Simulation summary

Within PBE+D3(BJ), W4S7Se (space group P3m1) is found to have a volume per atom of 18 Å3/atom.
orthorhombic Ti3CaBa2O9 (space group Amm2) was studied in PBE, where its volume per atom equals 13 Å3/atom.
Within PET-OMAD-S (machine-learned potential), tetragonal NbZrPb2O6 (space group P4/mmm) (+1% [001] uniaxial strain) is found to have a volume per atom of 14 Å3/atom.
Al3P2As (space group P3m1) was studied in PET-MAD-S 1.6 (machine-learned potential), where its volume per atom equals 21 Å3/atom.
Within RPBE, tetragonal AlGa2P3 (space group I-4m2) is found to have a volume per atom of 22 Å3/atom.
Within PBE, orthorhombic ordered W0.5Mo0.5N (space group Pnnm) (+1.6% isotropic strain within the (001) plane) is found to have a volume per atom of 10 Å3/atom.
tetragonal ordered BaZr0.5Ti0.5O3 (space group P4/mmm) (-0.8% [110] uniaxial strain) was studied in SevenNet-l3i5 (machine-learned potential), where its volume per atom equals 14 Å3/atom.
Within PBE+rVV10L, trigonal HfTe2 (space group P-3m1) is found to have a volume per atom of 30 Å3/atom.
Within PBE, orthorhombic Bi2In2YK (space group Pmm2) (pressure: 3 GPa) is found to have a volume per atom of 29 Å3/atom.
Within PBEsol, TlGaTe2 (space group P4/mmm) is found to have a volume per atom of 28 Å3/atom. Measurements on TlGaTe2 (I4/mcm) find a volume of 30.48 Å³/atom (diffraction).
Sn2Si3 (space group R-3m) was studied in LDA, where its volume per atom equals 24 Å3/atom.
cubic TiBaO3 (+1% isotropic strain within the (111) plane) was studied in MACE-MPA-0+D3(BJ) (machine-learned potential), where its volume per atom equals 13 Å3/atom. In the lab, unstrained TiBaO3 (Pm-3m) shows a volume of 12.86 Å³/atom (diffraction).